Formula	Symmetry	Functional	Average volume per atom [Å³ per atom]	observed
In$_{4}$AlP$_{3}$Sb$_{2}$	Cm, monoclinic	PBEsol+D3(BJ)	27.1	-
cubic perovskite SrNbO3	Pm-3m	SevenNet-0 (machine-learned potential)	13.7	SrNbO3 (Pnma): volume = 13.07 Å³/atom (diffraction)